We ran PBE on KBiO₃ (potassium bismuthate) (space group R3̄, #148) and found that its ρ is 5.49 g/cc and its cohesive energy is 3.72 eV/atom.
When KIOF₄ (space group Pm, #6) is calculated with r²SCAN, the ρ is 3.15 g/cc and the cohesive energy is 3.08 eV/atom.
We ran r2SCAN+U on AlFeAc₂O₆ (space group P4/mbm, #127) and found that its cell volume per atom is 12.1 Å^3/atom.
We ran r²SCAN on Al3B2P3O12(PO4)2 (space group I-4) and found that its electronic contribution to the dielectric constant from r2SCAN is 2.31.
We ran r2SCAN+U on NiMg₄O₅ (space group R3̄m, #166) and found that its calculated smallest valence-to-conduction band separation at the same k-point is 4.47 eV.
When hexagonal Bi₂Ge₂Te₅ is calculated with r2SCAN+D4, the ρ is 7.08 g/cc and the formation energy ΔE_cp relative to the most competing phases is 43 meV per atom. Experimentally, it has a density of 7.28 g/cm³ (trigonal, 87 K, calculated from lattice parameters).
When L10 CoPt (space group P4/mmm) is calculated with PBE, the maximum atomic magnetic moment μ_max is 1.95 Bohr magnetons, the volume magnetization μ_0M is 0.99 T, the abs(P(E_F)) is 61 % and the energy by which FM order is favored over the best competing order is 26 meV per magnetic atom. In the lab, CoPt (P4/mmm) shows an ordered moment of 1.7 μB (for Co, on a powder) and a net moment of 1.2 μB/atom.
When InNaCs₂H₆ (space group Fm3̄m, #225) is calculated with r2SCANh, the net spin moment is 0.00 μB/atom.
We ran PBEsol, harmonic on Na2B3O (space group I4/mmm) and found that its PBEsol frequency of the lowest zone-center optical mode (imaginary given as negative) is 123 cm⁻¹, its PBEsol maximum zone-center phonon frequency without the nonanalytic term is 1203 cm⁻¹, its lowest cell-doubling zone-boundary phonon frequency from PBEsol (imaginary frequencies given as negative) is -72 cm⁻¹, its most negative imaginary-mode wavenumber calculated with the PBEsol functional (0 if none) is -72 cm⁻¹ and its ω_max (PBEsol phonons) is 1224 cm⁻¹.
We ran r2SCAN+U on MnU2O6 (space group P42/mnm) and found that its net spin moment is 0.00 μB/atom.
When Fe₂Cu₂Sr₃O₅Se₂ (space group I4/mmm, #139) is calculated with r²SCAN, the net spin moment is 0.00 μB/atom.
We ran r2SCAN+U on CoLi₂O₃ (space group Fdd2, #43) and found that its net spin moment is 0.00 μB/atom.
When In₅RhTb (space group P4/mmm, #123) is calculated with r²SCAN (remark: 4f moments left out), the net spin moment is 0.00 μB/atom.
When SiH₃ (space group P2₁/c, #14) is calculated with r2SCAN+D3, the cell volume per atom is 13.1 Å^3/atom.
When Ca2Fe3O8 (space group P-1) is calculated with r2SCAN+U, the net spin moment is 0.00 μB/atom.
We ran r2SCAN+rVV10 on Pt₃EuCa₂P₃ (space group P6̄2m, #189) and found that its calculated bandgap is 0.00 eV.